Computed values

DFT-PBEsol gives a neutral silver antisite on the cobalt site in Co4AgSe8 in I-4m2, no. 119 (26 atoms per supercell) a density of states within about 0.4 eV of the Fermi energy of 0.560 states/eV per atom. Experimentally, MnGa4 (cubic PtHg4 type, Im-3m) has an ordered moment of 0.8 μB (for Mn, 1.5 K, neutron powder diffraction). vdW-DF-C09 gives MnGa4 in R-3m a density of states within about 0.4 eV of the Fermi energy of 0.413 states/eV per atom and a largest on-site spin moment of 1.012 μ_B. DFT (LDA) predicts that a neutral Sr vacancy (8-fold site) in Sr2NiGe2 in C2/m (30-atom cell) has a density of states within about 0.4 eV of the Fermi energy of 0.662 states/eV per atom. optB86b-vdW predicts that hafnium replacing vanadium in V4Cr3Ir in P4/mmm, no. 123 (on 1 of 16 sublattice sites) has a density of states within about 0.4 eV of the Fermi energy of 0.662 states/eV per atom. HISS predicts that MoPd2 in I4/mmm, no. 139 has a density of states within about 0.4 eV of the Fermi energy of 0.554 states/eV per atom. DFT (LDA) predicts that Nb2Ru3 in I4/mmm, no. 139 has a density of states within about 0.4 eV of the Fermi energy of 0.776 states/eV per atom. DFT-PBEsol gives lanthanum replacing tantalum in A15 Ta3Au (on 1 of 24 sublattice sites) a density of states within about 0.4 eV of the Fermi energy of 1.015 states/eV per atom. DFT (LDA) predicts that a neutral S-on-Ni antisite in NiAsS in P213 (24-atom cell) has a density of states within about 0.4 eV of the Fermi energy of 0.479 states/eV per atom. DFT-r2SCAN predicts that a neutral vacancy on the tantalum sublattice in TaCo4Ag in F-43m, no. 216 (24 atoms per supercell) has a density of states within about 0.4 eV of the Fermi energy of 0.926 states/eV per atom, a DOS spin polarization near EF of -51.84 %, a net spin magnetisation per cell of 25.6 μ_B and a largest on-site spin moment of 1.860 μ_B. DFT-PBEsol predicts that a neutral Xe interstitial in Yb2Sn in P63/mmc (36-atom cell) has a density of states within about 0.4 eV of the Fermi energy of 0.241 states/eV per atom. DFT-HSE06 predicts that a neutral palladium self-interstitial in LaYPd5Ga2 in P4/mmm, no. 123 (36 atoms per supercell) has a density of states within about 0.4 eV of the Fermi energy of 0.378 states/eV per atom. LAK predicts that Pt3Ti2NiAl9 in R3, no. 146 has a density of states within about 0.4 eV of the Fermi energy of 0.444 states/eV per atom. DFT-r2SCAN gives MgInAl in P4/nmm, no. 129 (remark: doubtful) a density of states within about 0.4 eV of the Fermi energy of 0.440 states/eV per atom. HISS gives Hf3TaSe8 in P-3m1, no. 164 a density of states within about 0.4 eV of the Fermi energy of 0.196 states/eV per atom. DFT (LDA) predicts that a neutral germanium antisite on the platinum site (5-fold site) in Ba2Pt3CuGe4 in P-4m2, no. 115 (30 atoms per supercell) has a density of states within about 0.4 eV of the Fermi energy of 0.486 states/eV per atom. DFT-HSE06 predicts that tin replacing germanium (9-fold site) in ScNi6Ge4 in P-6m2, no. 187 (on 1 of 12 sublattice sites) has a density of states within about 0.4 eV of the Fermi energy of 0.376 states/eV per atom. r2SCAN+SOC gives La3Pd2CuIn3 in P31m a density of states within about 0.4 eV of the Fermi energy of 0.575 states/eV per atom. HSEsol predicts that Ti5Cu2Al3 in P-1, no. 2 has a density of states within about 0.4 eV of the Fermi energy of 0.629 states/eV per atom. mBEEF predicts that aluminum replacing boron (site 1 of 3) in YB4 in P4/mbm, no. 127 (on 1 of 32 sublattice sites) has a density of states within about 0.4 eV of the Fermi energy of 0.121 states/eV per atom. DFT-PBEsol gives a neutral vacancy on the scandium sublattice in ScZrSi in P4/nmm, no. 129 (24 atoms per supercell) a density of states within about 0.4 eV of the Fermi energy of 0.831 states/eV per atom. DFT-r2SCAN gives fluorine replacing carbon (next to 2 Hf and 4 Ta) in HfTa4C5 in I4/m, no. 87 (on 1 of 15 sublattice sites) a density of states within about 0.4 eV of the Fermi energy of 0.317 states/eV per atom. DFT-PBEsol predicts that a neutral tungsten antisite on the molybdenum site in W2MoN3 in P-6m2, no. 187 (24 atoms per supercell) has a density of states within about 0.4 eV of the Fermi energy of 0.477 states/eV per atom. DFT-PBEsol predicts that La2SnPbO2 in P4mm, no. 99 (remark: doubtful) has a density of states within about 0.4 eV of the Fermi energy of 0.268 states/eV per atom. DFT-HSE06 gives Mg7Ga4 in P-6m2, no. 187 a density of states within about 0.4 eV of the Fermi energy of 0.252 states/eV per atom. MGGAC predicts that Ti2C in I4_1/amd, no. 141 has a density of states within about 0.4 eV of the Fermi energy of 0.489 states/eV per atom. r2SCAN+SOC predicts that TaWS4 in Pmmn, no. 59 has a density of states within about 0.4 eV of the Fermi energy of 0.385 states/eV per atom. AM05 predicts that Mo substituting for W in VW2CN2 in P-6m2 (1 in 8) has a density of states within about 0.4 eV of the Fermi energy of 0.348 states/eV per atom. r2SCAN+SOC predicts that neutral carbon in an interstitial position in NiHfP2 in P4/nmm, no. 129 (32 atoms per supercell) (remark: doubtful: the average over energy may be far from the value at the Fermi level itself, and can even change the other way) has a density of states within about 0.4 eV of the Fermi energy of 0.373 states/eV per atom. optB88-vdW predicts that a neutral germanium self-interstitial in ScRu2Ge2 in I4/mmm, no. 139 (25 atoms per supercell) has a density of states within about 0.4 eV of the Fermi energy of 0.499 states/eV per atom. N12 gives a neutral vacancy on the rubidium sublattice in Rb2TcF6 in P-3m1, no. 164 (27 atoms per supercell) (remark: doubtful: the average over energy may be far from the value at the Fermi level itself, and can even change the other way) a density of states within about 0.4 eV of the Fermi energy of 0.965 states/eV per atom. DFT-PBEsol predicts that P substituting for S in Cs2WSBr5 in I4mm (1 in 4) (remark: doubtful: the average over energy may be far from the value at the Fermi level itself, and can even change the other way) has a density of states within about 0.4 eV of the Fermi energy of 0.378 states/eV per atom. HISS gives a neutral Ag vacancy in Sr6AgIn in C2/m (32-atom cell) a density of states within about 0.4 eV of the Fermi energy of 0.808 states/eV per atom.